First-principles data

Calculations on an atomically thin sheet of NbWO4 (Cm) (2 layers) with PBE yield a workfunction of 7.24 eV.

Calculations on Cr2MnO4 (I41/amd) with LAK yield a maximum local spin moment of 4.378 μB.

Calculations on a (10-10)-oriented Cu2InAlO4 surface (P-3m1) (10.8 Å film) with PBE+U+D3(BJ) yield a conduction band minimum below the vacuum level of 4.62 eV.

Calculations on an atomically thin sheet of ordered MoS1.5Se0.5 (Cm) (2 layers) with PBE (remark: doubtful) yield an ionization potential (IP) of 5.77 eV.

With LDA, we obtain for a (11-20)-oriented NaAuTe surface (P6_3/mmc) (9.4 Å film) an ionization potential (IP) of 5.34 eV.

With PBE, we obtain for Pb4Se3S (Pm-3m) a max. Γ phonon freq. (computed cell) of 98.91 cm^-1 and a PbS–PbSe mixing energy (Fm-3m endmembers as reference) of 10.19 meV/atom.

With PET-MAD-S 1.6+D3(BJ) (machine-learned potential), we obtain for vacancy-ordered double perovskite Cs2SnCl6 a volume of 30.6 Å^3/atom. When it is measured, the volume is 30.77 Å³/atom (diffraction).

With PBEsol, we obtain for the (001) surface of GeSiO4 (P21/c) (9.4 Å film) a mean nearest-neighbour (NN) spacing of 1.732 Å, a film thickness measured between the outermost atomic centers of 8.797 Å and a shortest interatomic contact of 1.639 Å.